TaVC2 (P4/mmm), on the lattice of TaNbC2 / DFT-PBE / single-crystal elastic constant C13 94.18 GPa / single-crystal elastic constant C33 418.2 GPa / single-crystal elastic constant C44 155.4 GPa
1T-TaSe2 / PBE+D3(BJ) / single-crystal elastic constant C13 17.10 GPa / single-crystal elastic constant C33 61.56 GPa / single-crystal elastic constant C44 22.22 GPa / νH 0.201
AlB2-type YB2 / DFT-PBE / single-crystal elastic constant C13 80.09 GPa / single-crystal elastic constant C33 337.7 GPa / single-crystal elastic constant C44 161.6 GPa / νH 0.147 / polycrystalline P-wave velocity 8.545 km s⁻¹ / polycrystalline transverse sound velocity 5.495 km s⁻¹
NbCrC (P3m1) / DFT-PBEsol / single-crystal elastic constant C13 135.7 GPa / single-crystal elastic constant C33 434.0 GPa / single-crystal elastic constant C44 88.64 GPa / directionally averaged bare plasma frequency 4.127 eV / ωp (basal plane) 4.063 eV / Drude plasma frequency for light polarized along c 4.253 eV
CdZn4S3Se2 (R3m) / DFT-PBEsol / single-crystal elastic constant C13 43.52 GPa / single-crystal elastic constant C33 127.6 GPa / single-crystal elastic constant C44 22.69 GPa / νH 0.325 / polycrystalline P-wave velocity 4.645 km s⁻¹ / polycrystalline transverse sound velocity 2.366 km s⁻¹
InGaSe2 (R3m) / PBE+D3(BJ) / single-crystal elastic constant C13 12.02 GPa / single-crystal elastic constant C33 35.99 GPa / single-crystal elastic constant C44 11.07 GPa
Al2SeS (P-6m2) / PBE+D3(BJ) / single-crystal elastic constant C13 9.61 GPa / single-crystal elastic constant C33 37.45 GPa / single-crystal elastic constant C44 8.65 GPa / νH 0.251
hcp Tl / DFT-PBEsol / single-crystal elastic constant C13 29.25 GPa / single-crystal elastic constant C33 65.51 GPa / single-crystal elastic constant C44 9.95 GPa / νH 0.415 / polycrystalline P-wave velocity 1.937 km s⁻¹ / polycrystalline transverse sound velocity 0.738 km s⁻¹ [lab value: C13 29.9 GPa (α-Tl, hcp), C33 52.8 GPa (single crystal, 300 K), C44 7.3 GPa (hexagonal, single crystal, 298 K), Poisson's ratio 0.45 (polycrystal, 295 K), longitudinal speed of sound 1630 m/s (293 K), transverse speed of sound 480 m/s]
Tl2ClI (P4/mmm) / DFT-PBE / single-crystal elastic constant C13 6.27 GPa / single-crystal elastic constant C33 34.75 GPa / single-crystal elastic constant C44 3.34 GPa / νH 0.319
SnSiC2 (R3m) / DFT-PBEsol / single-crystal elastic constant C13 65.43 GPa / single-crystal elastic constant C33 401.7 GPa / single-crystal elastic constant C44 99.53 GPa
TaAs2 (I4/mmm) / DFT-PBEsol / single-crystal elastic constant C13 93.28 GPa / single-crystal elastic constant C33 282.5 GPa / single-crystal elastic constant C44 79.60 GPa / directionally averaged bare plasma frequency 8.232 eV / ωp (basal plane) 8.347 eV / Drude plasma frequency for light polarized along c 7.999 eV
NaLiTa2O6 (R32) / DFT-PBEsol / single-crystal elastic constant C13 96.18 GPa / single-crystal elastic constant C33 272.4 GPa / single-crystal elastic constant C44 71.20 GPa / νH 0.260 / polycrystalline P-wave velocity 6.018 km s⁻¹ / polycrystalline transverse sound velocity 3.429 km s⁻¹
YScN2 (P4/mmm) / DFT-r2SCAN / single-crystal elastic constant C13 94.99 GPa / single-crystal elastic constant C33 372.2 GPa / single-crystal elastic constant C44 148.1 GPa / νH 0.195 / polycrystalline P-wave velocity 8.590 km s⁻¹ / polycrystalline transverse sound velocity 5.288 km s⁻¹
Mg4S3Te (P3m1) / DFT-PBEsol / single-crystal elastic constant C13 37.95 GPa / single-crystal elastic constant C33 66.42 GPa / single-crystal elastic constant C44 13.59 GPa / νH 0.363 / polycrystalline P-wave velocity 5.120 km s⁻¹ / polycrystalline transverse sound velocity 2.372 km s⁻¹
Ga2PBr (R3m) / PBE+D3(BJ) / single-crystal elastic constant C13 8.64 GPa / single-crystal elastic constant C33 31.11 GPa / single-crystal elastic constant C44 5.41 GPa / νH 0.283
HfTe2 (P-3m1) / rev-vdW-DF2 / single-crystal elastic constant C13 11.62 GPa / single-crystal elastic constant C33 35.80 GPa / single-crystal elastic constant C44 14.46 GPa / νH 0.208